DFT results

1. dhcp metallic silver, input structure in space group P63/mmc: SCC-DFTB (tight binding) atomic volume 19.3 Å³/atom [measured: volume 18.04 Å³/atom (diffraction)]
2. Al<sub>2</sub>NAs in Pmn2<sub>1</sub>, -1% axial strain in the [100] direction: DFT-LDA atomic volume 14.9 Å³/atom